First-principles data

Formula; Symmetry; Case; Method; Remark; Result; measured
ordered SnS1.5Se0.5; Pm; +3% biaxial strain in the (100) plane, other dimensions held; PBE+D3(BJ); doubtful; electron effective mass m* 0.39 m0; -
Si2GeO6; C222; +1.6% uniaxial strain along [100]; GGA-PBE; -; "distance from germanium to the furthest atom in its first coordination sphere 1.746 Å; mean strain normal to the load axis -0.560 %"; -
Cu4In3Sn; Pmm2; +2% uniaxial strain along [100]; GGA-PBEsol; -; average volume per atom 17.8 A^3/atom; -
NaNbSeS; P-6m2; -; LDA; -; computed bandgap 0.53 eV; -
Sc3GaN4; C2/m; at 6 GPa; mBJ; -; computed bandgap 1.59 eV; -
Cs3Fe2F9; P63/mmc; -; PBE+U; -; average volume per atom 19.7 A^3/atom; volume 18.45 Å³/atom (diffraction)
As; Cmce; -; PBE+D3(BJ); -; "density of states N(E) averaged over approximately EF ± 0.2 eV 0.083 states/eV per atom; direction-averaged ωp 1.844 eV; orientation-averaged ρλ product 95.39 10⁻¹⁶ Ω m²"; -
KLiO8I2; R-3m; -; GGA-PBEsol; doubtful; directional harmonic mean hole mass ⟨1/mh*⟩⁻¹ 3.312 m0; -
Y3TaO7; C2221; +1.5% biaxial strain in the (001) plane; GGA-PBEsol; -; "distance from tantalum to the furthest atom in its first coordination sphere 2.044 Å; (001) out-of-plane strain -1.024 %"; -
Au3Fe; C2/m; -; LDA; -; "density of states N(E) averaged over approximately EF ± 0.2 eV 0.792 states/eV per atom; mean Fermi speed 3.518 10⁵ m/s; DOS spin polarization near EF -65.43 %; largest on-site spin moment 2.909 μ_B"; Au3Fe (alloy, Fm-3m): ordered moment 3 μB (for Fe, SQUID magnetometry)
NbWMo2S8; Pmm2; -; rev-vdW-DF2; -; E_form -1.06 eV per atom; -
MgPbPAs; R3m; -; GGA-PBEsol; -; E_form -0.02 eV per atom; -
hexagonal Na3Sb; -; -0.8% biaxial strain in the (0001) plane; GGA-PBE; -; computed bandgap 0.41 eV; Na3Sb (hexagonal, P63/mmc): band gap 1.1 eV (n-type photocathode)
Sn3SiC4; P-43m; -0.75% biaxial strain in the (001) plane; GGA-PBE; -; "energy difference ΔE with respect to the unstrained lattice 1.363 meV atom⁻¹; mean in-plane stress (negative in compression) -1.919 GPa"; -
Pb2SSeTe2; C2/m; -; GGA-PBE; -; average volume per atom 34.9 A^3/atom; -
KZrPBr2; P-6m2; -; PET-MAD-S 1.6 (machine-learned potential); -; bulk modulus B0 40 GPa; -
La2AgZn; P4/mmm; -; GGA-PBE; -; "density of states N(E) averaged over approximately EF ± 0.2 eV 1.069 states/eV per atom; mean Fermi speed 3.015 10⁵ m/s"; -
CuPt-ordered GaAlAs2; R3m; -; GFN1-xTB (tight binding); -; average volume per atom 22.8 A^3/atom; -
NbSSe; -; nanosheet, +4.5% uniaxial strain in its plane, at right angles to a shortest lattice vector; GFN1-xTB (tight binding); -; "density of states N(E) averaged over approximately EF ± 0.2 eV 1.514 states/eV per atom; energy difference ΔE with respect to the unstrained lattice 7.126 meV atom⁻¹; uniaxial stress (tension positive) 1.616 N/m"; -
3R-CuAlO2; -; +2.4% biaxial strain in the (0001) plane; rigid-ion Morse (force field); -; average volume per atom 10.3 A^3/atom; unstrained CuAlO2 (R-3m): volume 10.04 Å³/atom (diffraction)
BaPbSn2F8; -; nanosheet, +1.5% biaxial strain in its plane; GGA-PBE; -; "mean NN distance 2.252 Å; thickness excluding van der Waals radii 6.491 Å; shortest bond length from Sn to its first coordination sphere 2.048 Å; distance from tin to the furthest atom in its first coordination sphere 2.305 Å"; -
2H-MoTe2; P63/mmc; -1% biaxial strain in the (0001) plane; LDA; -; lowest zone-center optical phonon frequency (negative if imaginary) 26.34 cm⁻¹; -
ordered Sn0.375Si0.625; P3m1; -; PET-OMat-S (machine-learned potential); -; average volume per atom 25.6 A^3/atom; -
cuprite-type Ag2O; -; -; MS2; -; average volume per atom 17.6 A^3/atom; volume 17.50 Å³/atom (diffraction)
InAlO3; P63/mmc; -1.5% biaxial strain in the (0001) plane; GGA-PBEsol; -; average volume per atom 10.8 A^3/atom; -
LiOsO3; R-3c; -; SevenNet-l3i5 (machine-learned potential); -; average volume per atom 10.1 A^3/atom; -
PtSe2; -; nanosheet, -1.2% uniaxial strain in its plane, at right angles to a shortest lattice vector; PW91; doubtful: the k-points may have missed a band edge, or a crossing of bands; electron effective mass m* 0.28 m0; -
In2GaP3; Imm2; -; GLLB-SC; -; computed bandgap 1.95 eV; -
HfO2; -; nanosheet; GGA-PBE; -; E_vac − E_VBM 7.87 eV; -
β-GaS; P63/mmc; -0.75% uniaxial strain along [1-100]; PBE+D3(BJ); -; average volume per atom 21.4 A^3/atom; unstrained GaS (P63/mmc): volume 21.57 Å³/atom (diffraction)
GeBiSbSe4; I-4m2; -; LDA; -; lowest zone-center optical phonon frequency (negative if imaginary) -125.7 cm⁻¹; -
ordered Hf0.5Zr0.5O2; Pban; -; GGA-PBEsol; -; average volume per atom 10.9 A^3/atom; -